Computed values

Within SOGGA, Ta incorporated on the Mo sublattice (TaMo) (site 3 of 3) in Mo5B2P [I4/mcm, No. 140] (10% Ta) is found to have an electronic density of states near the Fermi level (within about 0.4 eV) of 0.623 states/eV per atom.

Within r2SCAN+D3(BJ), the (1 0 0) YAu2Al2 surface [I4/mmm, No. 139] (10.2 Å film) is found to have a work function Φ of 4.4 eV.

In incorporated on the Ge sublattice (InGe) in Sc4Ge3 [I-43d, No. 220] (1 in 12) was studied in HSE06 (remark: doubtful: the average over energy may be far from the value at the Fermi level itself, and can even change the other way), where its electronic density of states near the Fermi level (within about 0.4 eV) equals 0.233 states/eV per atom.

Within rVV10, Hf incorporated on the Zr sublattice (HfZr) (site 1 of 3) in Zr5P2Se4 [C2/m, No. 12] (1 in 15) is found to have a substitutional energy of 0.6 eV.

Within rev-vdW-DF2, TiMnCoGe [F-43m] (remark: doubtful: it includes the strain energy of another functional's geometry) is found to have an enthalpy of formation of -0.5 eV/atom.

TiCr2Te5S [Cm] was studied in r2SCAN+rVV10, where its calculated energy gap equals 0.0 eV.

Within PET-OMat-S (machine-learned potential), Cs5AuAs2 [R-3m, No. 166] is found to have a volume per atom of 42 Å³ per atom.

Within SG4, the (1 0 0) Ba2TaAs3 surface [Cmcm, No. 63] (6.4 Å film) is found to have a work function Φ of 2.1 eV.

Within r²SCAN, the (1 0 0) K2LaReN4 surface [I-4, No. 82] (12.1 Å film) is found to have an ionization potential (IP) of 4.1 eV.

Within r²SCAN, CrMo3C2N2 [P3m1] is found to have an electronic density of states near the Fermi level (within about 0.2 eV) of 0.359 states/eV per atom.

Within GGA-PBEsol, the (110) surface of MoPt [Pmma] (8.1 Å film) is found to have a work function Φ of 4.6 eV.

K incorporated on the Sr sublattice (KSr) in CsSrCO3F [Amm2, No. 38] (1 in 4) was studied in r²SCAN, where its substitutional energy equals 4.9 eV.

A (10-10) film of iron diboride (about 10 Å thick, with Ru for the outermost Fe) was studied in r²SCAN, where its work function Φ equals 4.7 eV.

Within r²SCAN, the (1 1 0) ordered Ta0.2Nb0.8Mn surface [P4/mmm, No. 123] (8.6 Å film) is found to have an average nearest-neighbor distance ⟨dNN⟩ of 2.636 Å, a film thickness measured between the outermost atomic centers of 6.671 Å and a minimum interatomic distance of 2.623 Å.

A neutral Al antisite on the Ga site (AlGa) in ScGaAl2N4 [Cmmm, No. 65] (32-atom cell) was studied in HSE06, where its calculated largest eigenvalue gap in the neighborhood of the Fermi level equals 3.364 eV and its calculated energy gap between occupied and unoccupied states equals 3.364 eV.

The (010) surface of CaMgPd [Pnma] (8.6 Å film) was studied in PET-OMAD-S (machine-learned potential), where its surface energy σ equals 0.9 J/m².

Within r2SCAN+rVV10, a neutral Ga vacancy (VGa) (site 2 of 4) in ordered GaSe0.75S0.25 [Pmc2_1, No. 26] (32-atom cell) (remark: doubtful: the moment doesn't fit the electron count, so bands are partly filled on this k-mesh) is found to have a M_tot per cell of 0.703 μB and a max. atomic spin moment ms of 0.166 μB.

the (1 0 0) RbTl2F7 surface [Cmmm, No. 65] (3.4 Å film) was studied in HSE06, where its electron affinity χ equals 6.2 eV.

ordered Mg0.5Cd0.5Te [I-42d, No. 122] was studied in SCAN+rVV10, where its harmonic average of the effective mass of holes over crystal directions equals 0.327 m_e.

Within HSE12s, B2 PdCu [Pm-3m, No. 221] is found to have a calculated energy gap of 0.0 eV. Experimentally, it has a band gap of 0 eV (metallic, no gap).

Within GGA-PBEsol, a (10-10) film of LaPtPdIn (about 8 Å thick) is found to have a unit-cell parameter a of 4.616 Å, a b-axis lattice constant of 9.244 Å, an average nearest-neighbor distance ⟨dNN⟩ of 2.747 Å and an out-of-plane distance between the outermost atoms of 6.212 Å.

CrCo3Rh5 [Imm2, No. 44] was studied in r²SCAN, where its volume per atom equals 13 Å³ per atom.

the (1 1 0) V3PtN surface [C2/m, No. 12] (10.6 Å film) was studied in r²SCAN, where its surface energy σ equals 2.7 J/m².

Within HSE06, Pd2In3 [P-3m1] is found to have an electronic density of states near the Fermi level (within about 0.4 eV) of 0.238 states/eV per atom.

Within SevenNet-l3i5 (machine-learned potential), HfZr2TiS2O6 [C2, No. 5] is found to have a volume per atom of 17 Å³ per atom.

Within mBEEF, Y2Al [Pnma, No. 62] (remark: doubtful: it includes the strain energy of another functional's geometry) is found to have an enthalpy of formation of -0.3 eV/atom.

Ni incorporated on the Zn sublattice (NiZn) (site 1 of 3) in Mg3CdZn4O8 [C2, No. 5] (1 in 8) was studied in r²SCAN, where its M_tot per cell equals 2 μB and its max. atomic spin moment ms equals 1.645 μB.

Within OFR2, a sheet of NbWSSe3 [Pmn21] (1 layer) is found to have a calculated energy gap of 0.0 eV.

Within r2SCAN+D3(BJ), the (11-20) Sc5C surface [R-3m, No. 166] (4.9 Å film) is found to have a work function Φ of 3.2 eV.

Within r²SCAN, Mg6AuBi2 [P-62m, No. 189] is found to have an enthalpy of formation of -0.4 eV/atom.

Y3Pd2Sn3 [P-62m, No. 189] was studied in GGA-PBEsol, where its bulk elastic modulus equals 82 GPa.

Zr2InC [R-3m] was studied in LDA, where its electronic density of states near the Fermi level (within about 0.4 eV) equals 0.371 states/eV per atom.